Computed values

Crystal  Space group  Case  Functional  Remark  Result  experimental value
Cs2AgSbBr6  Fm-3m  on the lattice of Cs2AgSbI6  DFT-r2SCAN  -  mean distance to the nearest neighbour 3.186 Å; mean distance from the Br site to its 2 nearest neighbours 3.008 Å  -
ordered Sn0.25Si0.75O2  Cmmm  -  DFT-PBE  -  hole mass (harmonic mean over directions) 1.406 m_e  -
AlSc5N6  P2/m  -  MACE-MPA-0 (machine-learned potential)  -  volume 11.0 Å³/atom  -
GaLiCs2H4F2  C2/m  -2% uniaxial strain along [001]  DFT (LDA)  -  energy relative to the unstrained cell 1.424 meV/atom; uniaxial stress, positive in tension -1.597 GPa  -
anatase titania  I41/amd  started as C2/c  MACE-MPA-0 (machine-learned potential)  -  volume 11.8 Å³/atom  volume = 11.36 Å³/atom (diffraction)
Ga2Co3Fe3C  P4mm  -1% biaxial strain in the (001) plane  PET-OMat-S (machine-learned potential)  -  energy relative to the unstrained cell 1.663 meV/atom; mean in-plane stress, positive in tension -2.314 GPa  -
zinc pyroarsenate (Zn2As2O7)  C2/m  -1% uniaxial strain along [010]  CHGNet 0.3.0 (machine-learned potential)  -  energy relative to the unstrained cell 0.257 meV/atom; uniaxial stress, positive in tension -0.669 GPa  -
Ni2Pt3Fe  P2/m  +0.8% biaxial strain in the (001) plane  DFT-PBEsol  -  net moment 0.87 μB/atom  -
LiNbO3-type manganese(II) titanate  -  -  DFT-r2SCAN  -  net moment 0.00 μB/atom  -
SiGe  R-3m  -  DFT-PBE  -  bulk modulus 75 GPa  -
Co3RuSi4  R3  -3% uniaxial strain along [1-100]  DFT-PBEsol  -  volume 11.1 Å³/atom  -
AlInO3  P63/mmc  -  AM05  -  calculated band gap 2.29 eV  -
NiFeP  Pm  -2% biaxial strain in the (010) plane  PET-OMat-S (machine-learned potential)  -  energy relative to the unstrained cell 8.531 meV/atom; mean in-plane stress, positive in tension -6.920 GPa  -
orthorhombic LaBCO  -  +3% biaxial strain in the (001) plane, other dimensions held  PET-OMat-S (machine-learned potential)  -  energy relative to the unstrained cell 21.47 meV/atom; mean in-plane stress, positive in tension 7.457 GPa  -
Ti2AgScO6  I-42m  -  DFT-r2SCAN  -  energy of formation -2.87 eV/atom  -
geikielite (MgTiO3)  R-3  -  DFT-PBEsol  doubtful  hole mass (harmonic mean over directions) 2.474 m_e  -
ordered Cd0.2Hg0.8S0.2Te0.8  Imm2  -  PBE+D3(BJ)  doubtful: it includes the strain energy of another functional's geometry  energy of formation -0.16 eV/atom  -
NaSbN2  R-3m  -  DFT-PBE  -  volume 13.4 Å³/atom  -
Bi3Se4  R-3m  -  r²SCAN+rVV10  -  calculated band gap 0.00 eV  -
MoReS4  -  sheet  DFT-PBEsol  -  lattice constant a 3.084 Å; lattice constant b 5.457 Å; mean distance to the nearest neighbour 2.377 Å; height between the outermost atoms 3.293 Å; shortest distance from S to its first shell of neighbours 2.362 Å; longest distance from S to its first shell of neighbours 2.440 Å  -
ordered Sn0.75Ge0.25O2  C2/m  -  DFT (LDA)  -  hole mass (harmonic mean over directions) 1.572 m_e  -
Ni2LaPbS6  Fm-3m  -  DFT-PBE  -  volume 19.2 Å³/atom  -
MnCr2S4  C2/m  -  DFT-r2SCAN  -  calculated band gap 0.22 eV  -
VSi  F-43m  -  DFT-PBE  -  density 3.104 g/cm³; mean distance to the nearest neighbour 2.395 Å; lattice constant a 5.530 Å; shortest distance from V to another atom 2.395 Å  -